Simulation summary

BeSnPAs in I212121 was studied in LDA, where its directionally averaged hole effective mass (harmonic mean) equals 0.179 m_0, its Voigt–Reuss–Hill shear modulus equals 48.08 GPa, its Hill-averaged Young's modulus equals 119.2 GPa, its Voigt-Reuss-Hill Poisson ratio ν$_{VRH}$ equals 0.239, its longitudinal sound velocity v$_l$ (polycrystalline) equals 5.427 km/s and its polycrystalline transverse sound velocity equals 3.177 km/s.
Within PBEsol, ScCo$_2$Al in Fm$\bar{3}$m is found to have a theoretical density of 6.165 g/cm³, an average nearest-neighbor distance of 2.551 Å, a length of lattice vector a of 5.892 Å and a mean distance d$_{avg}$ of the 8 nearest atoms from the Al site of 2.551 Å. Experiment gives it a = 5.96 Å (L2_1).
Within r2SCAN, IrRu$_3$ in P6$_3$/mmc is found to have a mean atomic volume of 13.7 Å³/atom.
Hf3RhCu2 in P4/mmm was studied in TM, where its ΔE$_f$ equals -0.33 eV atom⁻¹.
CdPbF$_6$ in R$\bar{3}$ ((0001) in-plane biaxial strain of +3%, no out-of-plane cell relaxation) was studied in HSE06 (remark: doubtful: it relaxed to a cell whose proportions differ from the given one's by over 8%), where its calculated band gap E$_g$ equals 4.09 eV.
Within PBEsol, HIrS$_2$ in P3m1 is found to have a lowest optical phonon frequency at Γ (imaginary shown as negative) of 307.5 cm⁻¹, an orientationally averaged electronic relative permittivity ε$_r$,∞ of 10.35 and a long-wavelength index of refraction (isotropic average) of 3.217.
Within HISS, KNaYScS$_4$ in P2/m is found to have a calculated direct gap E$_g$,dir of 3.494 eV.
Within DD-r2SCANH, sulfuric acid (H$_2$SO$_4$) in C2/c (under 6 GPa) is found to have a calculated direct gap E$_g$,dir of 11.94 eV.
BaZnGe$_3$ in I4mm was studied in r2SCAN, where its mean atomic volume equals 22.6 Å³/atom.
TiCu$_2$ in Cmcm was studied in SOGGA11, where its DOS within ~0.2 eV of E$_F$ equals 0.678 states/eV per atom and its total-energy difference E − E_P6/mmm equals -2.33 meV/atom.
Within PET-OMat-S (machine-learned potential), Pb$_2$ZnSn$_2$S$_5$ in R$\bar{3}$m (remark: without LO-TO splitting) is found to have a top zone-centre optical mode of 237 cm⁻¹.
LaHf$_2$Ga$_2$ in I4/mmm was studied in PET-OMat-S (machine-learned potential) (remark: without LO-TO splitting), where its top zone-centre optical mode equals 205 cm⁻¹.
Ba$_2$Ca$_2$P$_2$O in I4/mmm was studied in r2SCAN-L, where its mean atomic volume equals 25.5 Å³/atom.
Within r2SCAN+rVV10, HfCo$_2$Cu in P4/mmm is found to have a ΔE$_f$ of -0.11 eV atom⁻¹.
Cu3Au-type TiPt$_3$ (+2% [111] uniaxial strain) was studied in PET-OMat-S (machine-learned potential), where its lowest optical phonon frequency at Γ (imaginary shown as negative) equals 91.50 cm⁻¹.
Within r2SCAN+D3(BJ), AsSe5F in P1 is found to have a directionally averaged hole effective mass (harmonic mean) of 0.677 m_0, a Voigt–Reuss–Hill shear modulus of 7.01 GPa, a Hill-averaged Young's modulus of 17.89 GPa, a largest normal-mode wavenumber at the simulation cell's Brillouin-zone center of 538.8 cm⁻¹ and a Voigt-Reuss-Hill Poisson ratio ν$_{VRH}$ of 0.276.
Within GAM, BiGaF$_6$ in R$\bar{3}$ is found to have an orientationally averaged electronic relative permittivity ε$_r$,∞ of 2.572, a long-wavelength index of refraction (isotropic average) of 1.604 and an extraordinary minus ordinary refractive index of 0.018.
Within PBEsol, LiGaH in R$\bar{3}$m is found to have a ΔE$_f$ of -0.21 eV atom⁻¹.
InAl$_3$As$_4$ in P$\bar{4}$3m was studied in r2SCAN (remark: without LO-TO splitting), where its top zone-centre optical mode equals 369 cm⁻¹.
Within PET-MAD-S 1.6 (machine-learned potential), Ca$_3$ZnAg$_2$ in P4/mmm is found to have a mean atomic volume of 24.8 Å³/atom.
Within MACE-MPA-0 (machine-learned potential), Pt2Mo-type VNi2 in Immm (-0.8% biaxial strain in the (010) plane) is found to have a mean atomic volume of 11.5 Å³/atom. Experiment gives unstrained VNi2 (Immm) a volume of 11.57 Å³/atom (diffraction).
Within rVV10, H$_2$HgNCl in Pmma (+1% [010] uniaxial strain) is found to have a mean atomic volume of 15.5 Å³/atom.
Within PBEsol, BaK$_2$HfSe$_3$S in P1 is found to have a conduction-band effective mass of 0.88 m_0.
Within LDA, Co$_2$FeAl in Fm$\bar{3}$m ((001) biaxial strain, ε = -1%) is found to have a mean atomic volume of 10.7 Å³/atom.